According to DFT-LDA, MgSnPBi (I212121) has a volume per atom of 29.1 Å3/atom.
According to r²SCAN+rVV10, Ge6SiC (R3m) (+1% uniaxial strain along [0001]) has a volume per atom of 19.7 Å3/atom.
At the r²SCAN level, rhombohedral zinc fluorozirconate (ZnZrF<sub>6</sub>) (R-3) shows a volume per atom of 16.2 Å3/atom.
At the r²SCAN level, WTaMo4 (Cmmm) shows a volume per atom of 16.0 Å3/atom.
At the GGA-PBEsol level, monoclinic As1 Nb4 P3 (C2) (+0.75% biaxial strain in the (001) plane) shows a volume per atom of 16.1 Å3/atom.
At the DFT-LDA level, triclinic As4 Cs3 H4 Rb1 (P1) (at 3 GPa) shows a volume per atom of 21.7 Å3/atom.
According to DFT-LDA, Mo6AlGe (Pm-3) has a volume per atom of 14.5 Å3/atom.
According to MACE-MPA-0 (machine-learned potential), hexagonal lead monotelluride (PbTe) (P6<sub>3</sub>/mmc) has a volume per atom of 35.8 Å3/atom. In experiments on PbTe (Fm-3m), the volume is 33.36 Å³/atom (120 K, diffraction).
At the HSE12+SOC level, Ag4SiGeTe6 (Cm) shows a volume per atom of 31.1 Å3/atom.
At the HSE level, WMo2Cr (Imm2) shows a volume per atom of 14.5 Å3/atom.
At the r²SCAN level, full-Heusler HfCo<sub>2</sub>Ga shows a volume per atom of 13.4 Å3/atom.
At the HSE level, Si2SnGe (Cc) (+1% uniaxial strain along [001]) shows a volume per atom of 24.1 Å3/atom.
At the r²SCAN+rVV10 level, rhombohedral Co2 Ni1 Sn4 (R-3m) shows a volume per atom of 17.7 Å3/atom.
At the r²SCAN level, MgHg2ZnTe4 (I-42m) shows a volume per atom of 33.2 Å3/atom.
According to DFT-LDA, trigonal C2 Ge3 Sn1 (P3m1) (at 2.5 GPa) has a volume per atom of 16.3 Å3/atom.
At the r²SCAN level, Ca2MnN2 (C2/m) shows a volume per atom of 15.6 Å3/atom.
According to PET-MAD-S 1.6+D3(BJ) (machine-learned potential), trigonal Cd5 Hg1 Se3 Te3 (P3m1) has a volume per atom of 31.5 Å3/atom.
According to PET-MAD-S 1.6 (machine-learned potential), orthorhombic La1 Si1 Zn1 (Pmmm) has a volume per atom of 22.5 Å3/atom.
According to r²SCAN, monoclinic Al2 Ca1 F2 O8 Si2 Sr1 (C2) has a volume per atom of 11.1 Å3/atom.
At the SevenNet-0 (machine-learned potential) level, monoclinic Ag2 As1 Ge4 Sb5 (Cm) shows a volume per atom of 30.1 Å3/atom.
At the SevenNet-0 (machine-learned potential) level, rhombohedral Bi1 Li1 S2 (R-3m) (+1.5% biaxial strain in the (0001) plane) shows a volume per atom of 22.1 Å3/atom.
At the rev-vdW-DF2 level, tetragonal B1 Ni1 Rh2 Sc1 (P4/mmm) (+3% biaxial strain in the (110) plane) shows a volume per atom of 13.5 Å3/atom.
According to r²SCAN, monoclinic Cd1 Mg2 S4 Zn1 (Cm) has a volume per atom of 22.5 Å3/atom.
According to MS-B86bl, tetragonal Ag1 Al1 Se4 Si1 (I-4) (-2% uniaxial strain along [001]) has a volume per atom of 25.4 Å3/atom.